DFT results

compound; space group; system; functional; remark; result; experiment
FeSi-type CoSi; -; -1% (001) biaxial strain; DFT (PBEsol); -; lowest ω_opt(Γ) (< 0 if imaginary) 207.9 1/cm; -
La2FeScO6; P4/mmm; -; CHGNet 0.3.0 (machine-learned potential); -; "C44 54.02 GPa; Poisson's ratio (Voigt–Reuss–Hill average) 0.323; polycrystalline longitudinal sound velocity 6.505 km s⁻¹; aggregate shear-wave velocity VS 3.324 km s⁻¹; elastic-constant Debye temperature TD 471.9 K"; -
TaNbC2; Imma; -; DFT (PBE); doubtful; electronic density of states near the Fermi level (within about 0.4 eV) 0.341 states/eV per atom; -
MgFeTe2; P3m1; -; DFT (PBEsol); doubtful; "electronic density of states near the Fermi level (within about 0.4 eV) 0.954 states/eV per atom; degree of spin polarisation around EF -70.41 %"; -
WC; P6_3mc, no. 186; same cell size and shape as WN; DFT (PBE); -; "average nearest-neighbor distance ⟨dNN⟩ 2.011 Å; ⟨d⟩ from the C site to its 4 NNs 2.058 Å"; -
GeSb2Se2Te2; I-4m2, no. 119; -; DFT (LDA); -; atomic volume 27.0 Å^3/atom; -
monoclinic HfO2; -; +0.5% (010) biaxial strain; DFT (PBEsol); -; "unit-cell parameter a 5.125 Å; lattice parameter b 5.154 Å; c lattice constant 5.292 Å; ρ_calc 10.15 g cm⁻³; average nearest-neighbor distance ⟨dNN⟩ 2.073 Å; shortest center-to-vertex distance in the O coordination polyhedron 2.039 Å"; "HfO2 (P21/c): a = 5.116, b = 5.172, c = 5.295 Å (on the paper's own axes); unstrained HfO2 (monoclinic, baddeleyite type, P21/c): density = 10.108 g/cm³ (298 K, X-ray density)"
WGeSiO6; P2; -1.5% uniaxial strain along [001]; DFT (PBE); -; "distance from Si to its farthest first-shell neighbor 1.643 Å; mean transverse normal strain 0.485 %"; -